DFT results

Within PET-OMat-S (machine-learned potential), cubic IrAl2 intermetallic (Fm-3m, #225) (remark: without LO-TO splitting) is found to have a highest phonon wavenumber at q = 0 (without LO–TO splitting) of 307 cm⁻¹. Within rev-vdW-DF2, trigonal MoWS2Se2 (P3m1, #156) (+4.5% isotropic strain within the (0001) plane) (remark: without LO-TO splitting) is found to have a highest phonon wavenumber at q = 0 (without LO–TO splitting) of 412 cm⁻¹. Within MACE-MPA-0 (machine-learned potential), tetragonal Pb2SSe (P4/mmm, #123) (-2% uniaxial strain parallel to [001]) (remark: without LO-TO splitting) is found to have a highest phonon wavenumber at q = 0 (without LO–TO splitting) of 105 cm⁻¹. orthorhombic AlTaO4 (aluminum tantalate) (Cmmm, #65) (-1% isotropic strain within the (100) plane) was studied in GGA-PBE (remark: without LO-TO splitting), where its highest phonon wavenumber at q = 0 (without LO–TO splitting) equals 833 cm⁻¹. Within MACE-MPA-0 (machine-learned potential), orthorhombic ruthenium cobalt platinum silicide RuCo2PtSi8 (Pmmm, #47) (remark: without LO-TO splitting) is found to have a highest phonon wavenumber at q = 0 (without LO–TO splitting) of 361 cm⁻¹. trigonal scandium copper sulfide ScCuS2 (P3m1, #156) was studied in GGA-PBEsol (remark: without LO-TO splitting), where its highest phonon wavenumber at q = 0 (without LO–TO splitting) equals 371 cm⁻¹. Within PBEsol+D3(BJ), beta-gallium(II) sulfide (+1.5% isotropic strain within the (0001) plane) (remark: without LO-TO splitting) is found to have a highest phonon wavenumber at q = 0 (without LO–TO splitting) of 368 cm⁻¹. When unstrained GaS (β, P63/mmc) is measured, the highest zone-centre phonon is 359.9 cm⁻¹ (298 K, A1g mode, Raman). Within GGA-PBE, rhombohedral sodium tantalum niobium oxide Na2TaNbO6 (R3, #146) (+3% isotropic strain within the (0001) plane) (remark: without LO-TO splitting) is found to have a highest phonon wavenumber at q = 0 (without LO–TO splitting) of 880 cm⁻¹. Within GFN1-xTB (tight binding), 1T-platinum disulfide (-3.6% isotropic strain within the (0001) plane) (remark: without LO-TO splitting) is found to have a highest phonon wavenumber at q = 0 (without LO–TO splitting) of 273 cm⁻¹. As measured, PtS2 (P-3m1) has a highest zone-centre phonon of 343 cm⁻¹ (film, Raman). BN (F-43m) (+1.2% uniaxial strain along [110]) was studied in non-SCC DFTB (tight binding) (remark: without LO-TO splitting), where its highest phonon wavenumber at q = 0 (without LO–TO splitting) equals 878 cm⁻¹. Experiment gives unstrained BN (zinc blende, F-43m) a highest zone-centre phonon of 1055 cm⁻¹ (UV Raman). Within GGA-PBE, tetragonal K2PtBr4 (potassium tetrabromoplatinate(II)) (P4/mmm, #123) (under biaxial strain of +2.4% in the (001) plane, other dimensions fixed) (remark: without LO-TO splitting) is found to have a highest phonon wavenumber at q = 0 (without LO–TO splitting) of 218 cm⁻¹. Measurements on unstrained K2PtBr4 (P4/mmm) find a highest zone-centre phonon of 232 cm⁻¹ (vibrational spectroscopy). Within GGA-PBEsol, GeSiO4 (Cmmm) (remark: without LO-TO splitting) is found to have a highest phonon wavenumber at q = 0 (without LO–TO splitting) of 871 cm⁻¹. Within GGA-PBEsol, a free-standing 2D crystal of TaTe2 (tantalum ditelluride) (remark: without LO-TO splitting) is found to have a highest phonon wavenumber at q = 0 (without LO–TO splitting) of 229 cm⁻¹. Within GGA-PBE, double perovskite Cs2AgInBr6 (Fm-3m) (at 4.5 GPa) (remark: without LO-TO splitting) is found to have a highest phonon wavenumber at q = 0 (without LO–TO splitting) of 202 cm⁻¹. Within GGA-PBEsol, orthorhombic scandium indium nitride Sc3InN4 (Cmmm, #65) (+2.4% isotropic strain within the (001) plane) (remark: without LO-TO splitting) is found to have a highest phonon wavenumber at q = 0 (without LO–TO splitting) of 591 cm⁻¹. monoclinic MgMo4Al intermetallic (C2/m, #12) was studied in PET-OMat-S (machine-learned potential) (remark: without LO-TO splitting), where its highest phonon wavenumber at q = 0 (without LO–TO splitting) equals 341 cm⁻¹.